## orthorhombic CuGeO<sub>3</sub> (space group Pmma), Cr<sub>Ge</sub> defect, 1 in 6
HSE06 results
remark: not the ground state
theoretical largest eigenvalue gap in the neighborhood of the Fermi level: 2.892 eV
theoretical HOMO-LUMO gap: 2.892 eV
total spin moment m<sub>s</sub> of the cell: 7.999 μB
largest local magnetic moment (spin contribution): 1.931 μB
measured: undoped CuGeO3 (orthorhombic chain germanate, Pmma): band gap 3.5 eV (optical absorption)

## La<sub>3</sub>YPt<sub>8</sub> (space group Cm), Ag<sub>Pt</sub> defect (site 1 of 4), 1 in 24
HSE06 results
substitutional energy: 1.73 eV

## ordered Mg<sub>0.125</sub>Zn<sub>0.875</sub>O (space group I-4m2), Cu<sub>Zn</sub> defect (site 2 of 2), 1 in 14
PBEsol+SOC results
total spin moment m<sub>s</sub> of the cell: 0.992 μB
largest local magnetic moment (spin contribution): 0.541 μB
largest single-atom μ<sub>orb</sub> (magnitude): 0.145 μB

## Sc<sub>6</sub>As<sub>5</sub>Se (space group C2/m), neutral Se<sub>As</sub> defect (site 3 of 3), 36-atom cell, from the pure elements
SevenNet-l3i5 (machine-learned potential) results
defect formation enthalpy ΔH<sub>f</sub>: -0.61 eV

## MgZr6Al (space group P4/mmm), Mn substituting for Mg, 1 in 4
AM05 results
remark: doubtful: it includes the strain energy of another functional's geometry
substitutional energy: 0.75 eV

## AgAuCuGa<sub>2</sub> (space group Fmm2)
r2SCAN+SOC results
N(E) within ~0.4 eV of E<sub>F</sub>: 0.285 states/eV per atom

## Ca2MgPd3As4 (space group P-4m2), Pt substituting for Pd (4-fold site), 1 in 12
HSE06 results
substitutional energy: 0.09 eV

## BiAlO<sub>3</sub>, thin film exposing the (001) face, about 10 Å thick (on the ordered crystal's own axes), with Y for the outermost Bi
PBEsol results
E<sub>vac</sub> − E<sub>CBM</sub>: 2.72 eV

## (1 0 0)-oriented KAgF<sub>5</sub> surface (space group C2/m), 12.7 Å film
mBEEF results
remark: doubtful: it includes the strain energy of another functional's geometry
surface formation energy: 0.18 J m-2

## YFePd<sub>6</sub> (space group P4/mmm)
HSE06 results
N(E) within ~0.4 eV of E<sub>F</sub>: 0.431 states/eV per atom
spin polarization P close to the Fermi level: -26.04 %
largest local magnetic moment (spin contribution): 3.903 μB

## Pd<sub>8</sub>Al, thin film exposing the (001) face, about 8 Å thick, with In for the outermost Al
HSE06 results
N(E) within ~0.2 eV of E<sub>F</sub>: 0.652 states/eV per atom

## KAlS2 (space group C2)
LDA results
theoretical largest eigenvalue gap in the neighborhood of the Fermi level: 3.024 eV
theoretical HOMO-LUMO gap: 3.024 eV